Q: What does r2SCAN meta-GGA give for LiO3Os (space group #167)?
A: The maximum local moment m_max is 1.04 Bohr magnetons, the μ_0M_s is 0.00 T and the min(E_non-FM) − EFM is -233 meV per magnetic atom.

Q: What does r2SCAN meta-GGA give for F6GdSc (space group #225)?
A: The calculated Eg (direct) is 6.91 eV.

Q: What does r2SCAN+rVV10 give for sulvanite-type Cu3Se4Ta?
A: The total magnetic moment per atom is 0.00 μB per atom.

Q: What does r2SCAN meta-GGA give for Pt2U (space group #63)?
A: The total magnetic moment per atom is 0.00 μB per atom.

Q: What does r2SCAN meta-GGA give for K2CS3·2H2O (space group #1)?
A: The total magnetic moment per atom is 0.00 μB per atom.

Task: estimate the r2SCAN meta-GGA result for Bi2FY4 (space group #139).
Answer: crystallographic density Dx 7.10 g/cm3, cohesive energy 4.38 eV per atom and density of states at the Fermi energy 0.792 per eV per atom

Q: What does r2SCAN+rVV10 give for LuNaTe2 (space group #166)?
A: The E_form is -1.49 eV per atom.

Task: estimate the r2SCAN+rVV10 result for CuK5O2Te (space group #123).
Answer: crystallographic density Dx 2.75 g/cm3, decomposition energy (negative if stable) -25 meV per atom and cohesive energy 3.12 eV per atom

Task: estimate the r2SCAN+U result for CrO4Os (space group #113).
Answer: maximum local moment m_max 2.34 Bohr magnetons, μ_0M_s 0.00 T and absolute value of the spin polarization at EF 0.0 %

Q: What does r2SCAN+rVV10 give for MnO2Rb (space group #63)?
A: The crystallographic density Dx is 3.85 g/cm3 and the cohesive energy is 4.45 eV per atom.

Q: What does r2SCAN+U give for CoO3Sr (space group #139)?
A: The maximum local moment m_max is 2.46 Bohr magnetons, the μ_0M_s is 0.63 T, the absolute value of the spin polarization at EF is 4 % and the min(E_non-FM) − EFM is 21 meV per magnetic atom.
As measured, CoO3Sr (cubic perovskite, Pm-3m) has an ordered moment of 2.5 μB (single crystal, for Co, high-pressure synthesis) and a saturation moment per atom of 0.5 μB.

Task: estimate the r2SCAN+U with independent particles and HSE06's gap, at 589 nm result for As2Co3O6 (space group #217) (gap: HSE06, wavelength: 589, thickness: 500).
Answer: refractive index at 589 nm (for photon energies below the direct gap) 1.93 and birefringence Δn at 589 nm for a photon energy below the direct gap 0.003

Task: estimate the r2SCAN meta-GGA result for BeOs5Zr3 (space group #189).
Answer: total magnetic moment per atom 0.00 μB per atom

Q: What does r2SCAN meta-GGA give for Mn2NiIr (space group P4/mmm)?
A: The E_form is -0.38 eV per atom.

Task: estimate the r2SCAN meta-GGA result for Fe2MgNiTe4 (space group #121).
Answer: total magnetic moment per atom 0.00 μB per atom

Task: estimate the r2SCAN meta-GGA result for Li2Ni7Si3 (space group I4/mmm).
Answer: crystallographic density Dx 6.81 g/cm3, decomposition energy (negative if stable) 19 meV per atom, cohesive energy 4.59 eV per atom and density of states at the Fermi energy 0.47 per eV per atom

Q: What does HSE06 hybrid DFT give for LaAsTe (space group P21/m)?
A: The calculated Eg (direct) is 0.82 eV.

Q: What does r2SCAN+rVV10 give for K2MgO6Se2 (space group #166)?
A: The calculated Eg (direct) is 5.12 eV.

Q: What does r2SCAN+rVV10 give for Ge5Rb2S11 (space group #1)?
A: The crystallographic density Dx is 3.34 g/cm3, the decomposition energy (negative if stable) is 6 meV per atom and the cohesive energy is 3.75 eV per atom.

Task: estimate the r2SCAN meta-GGA result for Ba11NaNd6Zn36 (space group #44).
Answer: E_form -0.28 eV per atom

Q: What does r2SCAN+rVV10 give for Br2Cs4Pd (space group #65)?
A: The crystallographic density Dx is 3.54 g/cm3, the decomposition energy (negative if stable) is 117 meV per atom and the cohesive energy is 2.57 eV per atom.

Task: estimate the LAK result for KMgP (space group #129).
Answer: E_form -0.80 eV per atom

Task: estimate the r2SCAN0 result for CsPO2S (space group P-1).
Answer: E_form -1.95 eV per atom

Task: estimate the HSE06 hybrid DFT result for Na2HgS2 (space group C2/m).
Answer: calculated Eg (direct) 3.55 eV

Task: estimate the r2SCAN+rVV10 result for ordered LiC6I0.5Cl0.5 (space group #143).
Answer: crystallographic density Dx 2.50 g/cm3, decomposition energy (negative if stable) 29 meV per atom and cohesive energy 6.56 eV per atom

Q: What does r2SCAN+rVV10 give for Th2SeS2 (space group Pnma) (no spin)?
A: The calculated band gap is 0.00 eV.

Task: estimate the PBEsol, quasi-harmonic to first order result for dolomite-type B2O6SnSr (space group #148).
Answer: mean linear thermal expansivity at 300 K calculated with the PBEsol functional 4.6 ×10⁻⁶ K⁻¹, average αL (PBEsol, 300–1000 K) 5.9 ×10⁻⁶ K⁻¹ and GGA-PBEsol mean Grüneisen coefficient at 300 K 0.64

Task: estimate the r2SCAN meta-GGA result for BaSe2Tl2 (space group #164).
Answer: volume 35.9 Å³ per atom

Task: estimate the r2SCAN meta-GGA result for Ru2WZn (space group #225).
Answer: total magnetic moment per atom 0.00 μB per atom

Task: estimate the r2SCAN+rVV10 result for F6NbV (space group #148).
Answer: crystallographic density Dx 4.01 g/cm3, decomposition energy (negative if stable) 14 meV per atom and cohesive energy 5.34 eV per atom

Q: What does r2SCAN meta-GGA give for Al3Er2Si2 (space group #12)?
A: The bulk modulus B is 97 GPa.

Q: What does r2SCAN+rVV10 give for Tl4Ba3O5 (space group R3m)?
A: The crystallographic density Dx is 8.38 g/cm3 and the cohesive energy is 4.29 eV per atom.